First-principles data

theta-aluminum oxide; r²SCAN+rVV10; atomic volume 9.3 Å³/atom [measured: volume = 9.37 Å³/atom (diffraction)]
tetragonal Al1 B4 Fe3 Mn1 (#105); DFT-r2SCAN; atomic volume 8.7 Å³/atom
monoclinic Cu1 Mo1 S2 (#13); r²SCAN+rVV10; atomic volume 15.6 Å³/atom
Cu8NiTa10F60 (I4/m); r²SCAN+U; atomic volume 24.4 Å³/atom
triclinic Ga3 La1 O3 (#1); DFT-r2SCAN; atomic volume 14.4 Å³/atom
triclinic Cu3 O5 Zr1 (#2); DFT-r2SCAN; atomic volume 10.9 Å³/atom
hexagonal Al2 N4 W1 (#194); DFT-r2SCAN; atomic volume 10.1 Å³/atom
tetragonal C3 Cu2 Ta1 Zr2 (#139); DFT-r2SCAN; atomic volume 12.4 Å³/atom
Ti2SiN4 (Fd-3m); DFT-r2SCAN; atomic volume 9.9 Å³/atom
rock-salt iron mononitride; DFT-r2SCAN; atomic volume 9.4 Å³/atom [measured: FeN (F-43m): volume = 9.99 Å³/atom (diffraction)]
monoclinic Al1 Li1 S6 V2 (#5); r²SCAN+rVV10; atomic volume 20.3 Å³/atom
monoclinic As3 Co1 Cu2 Ge1 (#13); r²SCAN+rVV10; atomic volume 16.4 Å³/atom
monoclinic As2 S2 Sr5 (#14); DFT-r2SCAN; atomic volume 29.6 Å³/atom
3R-cuprous ferrite; r²SCAN+U+rVV10; atomic volume 11.3 Å³/atom [measured: volume = 11.41 Å³/atom (diffraction)]
orthorhombic Fe2 Ni1 Se3 (#67); r²SCAN+rVV10; atomic volume 19.9 Å³/atom
orthorhombic barium monoxide (#38); DFT-r2SCAN; atomic volume 28.6 Å³/atom
monoclinic Al2 O7 Si1 Sr2 (#4); DFT-r2SCAN; atomic volume 13.5 Å³/atom
Cu2SnO5 (P21/c); r²SCAN+rVV10; atomic volume 10.3 Å³/atom
triclinic Ca1 Co1 Cr1 Se6 V1 (#1); DFT-r2SCAN; atomic volume 21.5 Å³/atom
triclinic Mo1 S4 Sb1 (#1); r²SCAN+rVV10; atomic volume 23.2 Å³/atom
rhombohedral Bi1 O6 Sc3 (#146), without spin polarization; r²SCAN+rVV10; atomic volume 12.5 Å³/atom
cubic Bi1 K3 Te3 (#198); r²SCAN+rVV10; atomic volume 38.7 Å³/atom [measured: volume = 39.82 Å³/atom (diffraction)]
tetragonal Nb1 Ni2 O5 (#107); r²SCAN+U; atomic volume 14.1 Å³/atom
TmNiP (P63/mmc); DFT-r2SCAN; atomic volume 16.1 Å³/atom
rhombohedral Mn1 Ni1 O6 Ti2 (#146); r²SCAN+U; atomic volume 10.5 Å³/atom
orthorhombic N4 Tb1 Ti1 V1 (#62); DFT-r2SCAN; atomic volume 12.8 Å³/atom
hexagonal vanadium triiodide (#193); r²SCAN+U+rVV10; atomic volume 35.9 Å³/atom
tetragonal Ag1 Al15 Cu4 La5 (#79), without spin polarization; DFT-r2SCAN; atomic volume 19.9 Å³/atom
triclinic Ba3 C1 S1 (#2); DFT-r2SCAN; atomic volume 39.6 Å³/atom
orthorhombic Mn1 Ru2 Se5 (#36); r²SCAN+rVV10; atomic volume 18.5 Å³/atom
Mn2C (Pnnm); DFT-r2SCAN; atomic volume 10.6 Å³/atom
monoclinic Ge2 Mn1 Pd1 (#4); DFT-r2SCAN; atomic volume 15.1 Å³/atom